TlAgI2 (I4/mcm) was studied in r²SCAN+rVV10, where its volume equals 33 Å³/atom. In the lab, it shows a volume of 33.30 Å³/atom (diffraction).
Within r2SCAN, BaInHO2 (P4/mmm) is found to have a volume of 14 Å³/atom.
rhombohedral Ba-Au compound Ba3Au (#148) was studied in r2SCAN, where its volume equals 55 Å³/atom.
tetragonal RbLuAgTe4 (rubidium lutetium silver telluride) (#129) was studied in PBEsol, where its volume equals 30 Å³/atom.
Within r2SCAN, orthorhombic Sc2Rh5B2 (scandium rhodium boride) (#55) is found to have a volume of 14 Å³/atom.
Within r²SCAN+U, tetragonal Sr2NiIrO6 (strontium nickel iridium oxide) (#87) is found to have a volume of 12 Å³/atom.
Within HSE06+D3, trigonal ZrAgIO6 (#149) is found to have a volume of 14 Å³/atom.
cubic CaSiO3 perovskite (Pm-3m) was studied in r²SCAN0, where its volume equals 9 Å³/atom. Experiment gives CaSiO3 (P-1) a volume of 13.23 Å³/atom (diffraction).
Mg4TlPb (P4/mmm) was studied in r2SCAN, where its volume equals 26 Å³/atom.
orthorhombic VOsP (vanadium osmium phosphide) (#62) was studied in r2SCAN, where its volume equals 13 Å³/atom.
Within r2SCAN, trigonal EuMg5Bi2Sb2 (europium magnesium bismuth antimonide) (#164) is found to have a volume of 29 Å³/atom.
Within PBE, rhombohedral Ca5La2C (calcium lanthanum carbide) (#166) is found to have a volume of 36 Å³/atom.